Calculated properties

With DFT (PBEsol), we obtain for orthorhombic AgLuFr2I3Br3 [Fmm2, orthorhombic] a volume per atom of 37.5 Å³/atom. Calculations on K5AuIBr3 [Cm] with DFT (PBEsol) yield a volume per atom of 36.9 Å³/atom. With r²SCAN+rVV10, we obtain for Zn2SnSiO6 [R3] (+3.6% biaxial strain in the (11-20) plane) a volume per atom of 10.2 Å³/atom. With r²SCAN+rVV10, we obtain for cinnabar (HgS) [P3221] a volume per atom of 23.8 Å³/atom. In the lab, it shows a volume of 23.55 Å³/atom (diffraction). With SCAN, we obtain for cubic Cd2Ir [Fm-3m, cubic] a volume per atom of 20.8 Å³/atom. With r2SCAN meta-GGA, we obtain for trigonal Ag2LaCaAs2 [P-3m1, trigonal] a volume per atom of 23.2 Å³/atom. With HSE06 hybrid DFT, we obtain for orthorhombic Sn7C [Pmm2, orthorhombic] (under uniaxial strain of +0.75% in the [001] direction) a volume per atom of 29.4 Å³/atom. Calculations on rhombohedral Sn3SeS5 [R3, rhombohedral] (under uniaxial strain of -1.5% in the [11-20] direction) with r²SCAN+D3(BJ) yield a volume per atom of 23.4 Å³/atom. Calculations on 4Hb-TaS2 [P63/mmc] (-0.75% biaxial strain in the (11-20) plane) with r²SCAN+D3(BJ) yield a volume per atom of 18.9 Å³/atom. Experiment gives unstrained TaS2 (Fmm2) a volume of 35.06 Å³/atom (diffraction). Calculations on tetragonal HgPb2ZnS4 [P-42m, tetragonal] with r²SCANh yield a volume per atom of 28.4 Å³/atom. Calculations on monoclinic Ta2ZrHfSe8 [C2/m, monoclinic] with r²SCAN+D3(BJ) yield a volume per atom of 23.6 Å³/atom. With DFT-LDA, we obtain for cubic Hf3CuN4 [Pm-3m, cubic] a volume per atom of 10.8 Å³/atom. Calculations on rhombohedral ZrMgN2 [R-3m, rhombohedral] with B3PW91 yield a volume per atom of 11.4 Å³/atom. Calculations on tetragonal GaMg2AgS4 [I-42m, tetragonal] with r2SCAN meta-GGA yield a volume per atom of 22.1 Å³/atom. With MACE-MPA-0 (machine-learned potential), we obtain for orthorhombic Co2MoTi [Cmmm, orthorhombic] a volume per atom of 13.1 Å³/atom. With r²SCAN+SOC, we obtain for fluorite-type In2Pt a volume per atom of 21.8 Å³/atom. In experiments on it, the volume is 21.48 Å³/atom (diffraction). Calculations on orthorhombic Pt3Cs2Se4 [Fmmm, orthorhombic] with rev-vdW-DF2 yield a volume per atom of 29.6 Å³/atom. Calculations on triclinic AlInNa2Se3S [P1, triclinic] with r²SCAN+SOC yield a volume per atom of 27.2 Å³/atom. Calculations on rhombohedral Al2CuNi [R3m, rhombohedral] with PET-OMat-S (machine-learned potential) yield a volume per atom of 13.4 Å³/atom. With HSE12s, we obtain for LaPtGe3 [I4mm] a volume per atom of 20.1 Å³/atom. With DFT (PBEsol), we obtain for SrGa2S2Se2 [Cccm] a volume per atom of 24.6 Å³/atom. With MACE-MPA-0 (machine-learned potential), we obtain for rhombohedral Ga5InB2Sb8 [R3m, rhombohedral] a volume per atom of 27.6 Å³/atom. Calculations on GaAlSb2 [R3m] with HSE12s yield a volume per atom of 29.1 Å³/atom. With vdW-DF2, we obtain for orthorhombic NiPtBa [Imma, orthorhombic] a volume per atom of 22.5 Å³/atom. Calculations on trigonal Pt5S3Se5Te2 [P3m1, trigonal] (at 6 GPa) with BEEF-vdW yield a volume per atom of 19.8 Å³/atom. With PET-OMat-S+D3(BJ) (machine-learned potential), we obtain for trigonal Ac2O3 [P-3m1, trigonal] (at 8 GPa) a volume per atom of 16.2 Å³/atom. Experimentally, Ac2O3 (P-3m1) at ambient pressure has a volume of 18.16 Å³/atom (diffraction). With DFT (PBEsol), we obtain for trigonal Ga2InScN4 [P3m1, trigonal] a volume per atom of 13.1 Å³/atom. Calculations on cubic FeTi3Co4 [Im-3m, cubic] with DFT (PBEsol) yield a volume per atom of 12.1 Å³/atom. Calculations on WTiS2Se2 [P-6m2] with HSE06+D3(BJ) yield a volume per atom of 18.5 Å³/atom. Calculations on tetragonal RhRuSrAs2 [I-4m2, tetragonal] with r2SCAN meta-GGA yield a volume per atom of 20.0 Å³/atom. Calculations on cubic Mg2Si [Fm-3m, cubic] with r2SCAN meta-GGA yield a volume per atom of 21.1 Å³/atom. Measurements on it find a volume of 21.22 Å³/atom (diffraction). With HISS, we obtain for trigonal MoTi5N6 [P-3m1, trigonal] a volume per atom of 9.3 Å³/atom.